DFT results

| crystal | symmetry | case | measured | functional | remark | computed largest energy gap near the Fermi level [eV] | computed energy gap between occupied and unoccupied states [eV] |
|---|---|---|---|---|---|---|---|
| 2H-CuAlO2 | P63/mmc | neutral F interstitial, 32-atom cell | - | GGA-PBE | - | 0.998 | 0.000 |
| Sn3S5Se | P3m1 | - | - | HSE06@PBE | - | 1.464 | 1.464 |
| ordered In0.5Ga0.5Se | R3m | neutral Ga vacancy defect, periodic cell with 28 atoms | - | r2SCAN+D3(BJ) | - | 0.988 | 0.000 |
| SnSi11 | R3 | neutral Si vacancy (site 6 of 7), 48-atom cell | - | HSE03 | doubtful: the step to a band edge, which was taken from another method's bands, may not hold here | 0.373 | 0.373 |
| Mg2CdZnO4 | Amm2 | Bi substituting for Cd, 1 in 4 | - | r2SCAN+rVV10 | - | 2.197 | 0.000 |
| HfZrSi2O8 | I-4m2 | Ga atom occupying a Si lattice site (site 2 of 2), x_Ga = 16.7% | - | WC | doubtful: the moment doesn't fit the electron count, so bands are partly filled on this k-mesh | 4.444 | 0.000 |
| rutile GeO2 | P42/mnm | Fe substituting for Ge, 12.5% Fe | undoped GeO2 (rutile, P42/mnm): band gap = 4.6 eV | GGA-PBEsol | - | 0.480 | 0.480 |
| alpha-SnS | Pnma | - | band gap = 1.11 eV (orthorhombic, single crystal, 77 K, indirect, optical absorption) | GGA-PBEsol | doubtful: it relaxed to a cell whose proportions differ from the given one's by over 8% | 0.555 | 0.555 |
| CaAs2O6 | P-31m | - | - | GGA-PBE | - | 3.293 | 3.293 |
| ordered Mg0.5Cd0.5Te | R3m | - | - | PBE0 | - | 3.003 | 3.003 |
| La2O2Se | P-3m1 | Ti substituting for La, 1 in 12 | - | GGA-PBEsol | - | 1.929 | 0.000 |
| γ-Si3N4 | Fd-3m | - | band gap = 4.85 eV (powder, soft X-ray emission and absorption) | GGA-PBE | - | 3.378 | 3.378 |